{"compound": "GaAlAs2", "space_group": "Cm", "system": "-1% biaxial strain in the (001) plane", "method": "PBEsol", "effective mass of electrons [m_e]": 0.10}
{"compound": "hexagonal Hf7V", "space_group": "P-6m2", "system": "-1% equibiaxial strain in (0001)", "method": "PBEsol", "remark": "doubtful", "mean atomic volume [Å3/atom]": 20.5}
{"compound": "rhombohedral PbHgS2", "space_group": "R3m", "method": "PET-MAD-S 1.6 (machine-learned potential)", "mean atomic volume [Å3/atom]": 30.5}
{"compound": "β-SnSe", "space_group": "Cmcm", "system": "under uniaxial strain of -2% in the [100] direction", "method": "LDA", "mean atomic volume [Å3/atom]": 25.3, "experimental value": "unstrained SnSe (Fm-3m): volume = 27.27 Å³/atom (diffraction)"}
{"compound": "monoclinic ordered Ga0.6Al0.4P0.8As0.2", "space_group": "Cm", "system": "under uniaxial strain of +3% in the [001] direction, other dimensions fixed", "method": "PBEsol", "mean distance to the closest neighbouring atom [Å]": 2.385, "minimum first-shell distance around P [Å]": 2.369, "longest P bond length in the first coordination shell [Å]": 2.419}
{"compound": "monoclinic Pt2PdNiSi4", "space_group": "Pm", "system": "pressurized to 12 GPa", "method": "LDA", "electronic density of states near the Fermi level (within about 0.2 eV) [states/eV per atom]": 0.258}
{"compound": "Ti3MoSi3Ge", "space_group": "Pm", "system": "+2% biaxial strain in the (001) plane", "method": "PET-MAD-S 1.6 (machine-learned potential)", "mean atomic volume [Å3/atom]": 15.5}
{"compound": "tetragonal B2PN", "space_group": "P-4m2", "system": "-1.6% equibiaxial strain in (001)", "method": "r2SCAN", "mean atomic volume [Å3/atom]": 8.5}
{"compound": "hexagonal WPI", "space_group": "P-6m2", "method": "PBE", "remark": "doubtful: it includes the strain energy of another functional's geometry", "formation enthalpy [eV/atom]": 0.35}
{"compound": "tetragonal ordered Ge0.2Si0.8C", "space_group": "I-4m2", "method": "PBE", "formation enthalpy [eV/atom]": -0.13}
{"compound": "CdCl2", "space_group": "R-3m", "system": "on the lattice of CdBr2", "method": "PBE+D3(BJ)", "computed lowest direct bandgap [eV]": 3.557, "experimental value": "unstrained CdCl2 (R-3m): band gap = 6.4 eV (single crystal, near-normal-incidence reflectance)"}
{"compound": "hexagonal Co5Cu", "space_group": "P-6m2", "system": "+3% equibiaxial strain in (0001)", "method": "LDA", "electronic density of states near the Fermi level (within about 0.2 eV) [states/eV per atom]": 0.853, "spin polarization around the Fermi energy [%]": -57.95, "largest on-site spin moment [μB]": 1.602}